Calculated properties

| crystal | symmetry | system | experiment | theory | remark | result |
|---|---|---|---|---|---|---|
| tetragonal ordered ZnS₀.₈Te₀.₂ | #119 | - | - | PBE0-1/3 | - | C33 94.76 GPa; C44 43.11 GPa; Voigt-Reuss-Hill Poisson ratio ν_VRH 0.301; speed of sound (longitudinal, polycrystalline) 5.025 km s⁻¹; S-wave velocity of the polycrystalline material 2.680 km s⁻¹; Debye temperature Θ_D from the average sound velocity 320.8 K |
| cubic Sr₃NF₃ | #221 | - | - | TASK | - | conduction-band effective mass 0.59 m₀ |
| orthorhombic ordered Ba₀.₅Sr₀.₅Sc₂S₂Se₂ | #21 | - | - | DFT-PBEsol | - | average electronic part of the relative permittivity 5.991; static refractive index n(0) averaged over directions 2.448 |
| tetragonal Rh₅IrV₂ | #139 | - | - | RPA@r2SCAN | - | ΔH_f -0.47 eV/atom |
| monoclinic ordered Zn₀.₅Cd₀.₅As₂ | #10 | - | - | MACE-MPA-0 (machine-learned potential) | - | maximum phonon frequency at Γ (simulation cell) 174.4 cm^-1; ΔE_mix vs. P3̄m1 CdAs₂ and P3̄m1 ZnAs₂ 11.85 meV per atom |
| trigonal CdYCsBr₆ | #149 | - | - | DFT (LDA) | - | Voigt–Reuss–Hill shear modulus 3.48 GPa; Hill-averaged Young's modulus 9.45 GPa; C11 29.52 GPa; C12 16.96 GPa; C13 14.07 GPa |
| monoclinic TiAgNa₂F₇ | #8 | - | - | DFT-PBEsol | - | static ε_r 11.8 |
| Ta2W2Cu | I4/mmm | - | - | DFT-r2SCAN | - | product of resistivity and electron mean free path along the c direction 16.64 10⁻¹⁶ Ω m² |
| tetragonal MgAuPd | #107 | - | - | SevenNet-l3i5 (machine-learned potential) | - | ΔH_f -0.54 eV/atom |
| monoclinic gadolinium disilicate | #12 | - | - | DD-RSH-CAM | - | theoretical band gap E_g 8.17 eV |
| Nb3Rh | Pm-3n | - | - | DFT-r2SCAN | without LO-TO splitting | top zone-centre optical mode 304 cm^-1 |
| orthorhombic CuPtRuNb | #47 | - | - | vdW-DF2 | - | cell volume per atom 15.9 Å^3/atom |
| M'-lutetium orthotantalate | - | - | - | DFT-HSE06 | - | theoretical band gap E_g 5.79 eV |
| trigonal VCa₂I₆ | #162 | - | - | r2SCAN+D3(BJ) | doubtful | conduction-band effective mass 2.57 m₀ |
| hexagonal zirconium(III) nitride | #189 | - | - | r2SCAN-L | - | near-Fermi-level density of states (DOS, window half-width ≈ 0.2 eV) 0.706 states/eV per atom |
| orthorhombic Mo₂B₃ | #44 | - | - | AM05 | - | near-Fermi-level density of states (DOS, window half-width ≈ 0.2 eV) 0.335 states/eV per atom |
| orthorhombic SnAg₂BaS₄ | #23 | - | volume = 24.78 Å³/atom (diffraction) | HISS | - | cell volume per atom 25.3 Å^3/atom |
| tetragonal ordered YHfGe₀.₅Si₀.₅ | #99 | - | - | DFT-r2SCAN | - | ρ_ab (phonon-limited, 300 K) 44.45 μΩ·cm; c-axis electron-phonon resistivity at 300 K 139.9 μΩ·cm; electron-phonon coupling constant λ 0.373; electron mean free path at 300 K 4.232 nm |
| rhombohedral PbCd₄S₃Te₂ | #160 | keeping the Cd₄HgS₃Te₂ lattice | - | DFT-PBEsol | without LO-TO splitting | top zone-centre optical mode 307 cm^-1 |
| orthorhombic AuHS | #39 | - | - | rVV10 | - | theoretical band gap E_g 1.69 eV |
| monoclinic ZnSrBaTeO₆ | #8 | - | - | DFT-r2SCAN | without LO-TO splitting | top zone-centre optical mode 724 cm^-1 |
| rhombohedral AlCdSbSe | #160 | - | - | DFT-PBEsol | without LO-TO splitting | top zone-centre optical mode 338 cm^-1 |
| MoSi2-type AlCr₂ | - | under uniaxial strain of -2% in the [100] direction | - | DFT (LDA) | - | cell volume per atom 11.8 Å^3/atom |
| trigonal Mg₃Cd₃S₂Se₄ | #156 | - | - | DFT-HSE06 | - | conduction-band effective mass 0.19 m₀ |
| Li6SbAs | P4/mmm | 1 + 1 superlattice | - | DFT-r2SCAN | - | conduction-band effective mass 0.37 m₀ |
| triclinic Pb₃ZrSr₄O₁₂ | #2 | - | - | DFT (LDA) | - | theoretical band gap E_g 1.28 eV |
| hexagonal SnCdCa | #186 | - | - | DFT-HSE06 | without LO-TO splitting | top zone-centre optical mode 203 cm^-1 |
| orthorhombic RuW₂Ti | #71 | - | - | HSE12s | - | near-Fermi-level density of states (DOS, window half-width ≈ 0.2 eV) 0.426 states/eV per atom; Fermi velocity averaged over the Fermi surface 6.352 10⁵ m/s |
| tetragonal Ga₂Y₃Mg | #123 | - | - | DFT-HSE06 | - | near-Fermi-level density of states (DOS, window half-width ≈ 0.4 eV) 0.485 states/eV per atom |
| cubic antiperovskite K₃OI | - | - | - | N12 | - | lowest optical phonon frequency at Γ (imaginary shown as negative) 57.66 cm^-1 |
| tetragonal Au₂Nb₃ | #139 | under uniaxial strain of +3% in the [100] direction | - | PET-OMat-S (machine-learned potential) | - | lowest optical phonon frequency at Γ (imaginary shown as negative) 79.10 cm^-1 |
| TaB2 | Pmmn | - | - | DFT-PBEsol | - | lowest optical phonon frequency at Γ (imaginary shown as negative) 143.6 cm^-1; electron-phonon coupling constant λ 0.678; electron mean free path at 300 K 4.180 nm |